VRuCoCd in P4mm
functional: mBEEF
atomic volume: 14 Å³/atom

ferberite (iron(II) tungstate), +1.5% biaxial strain in the (001) plane
functional: optB88-vdW
atomic volume: 11 Å³/atom
experiment: unstrained FeWO4 (P2/c): volume 11.66 Å³/atom (diffraction)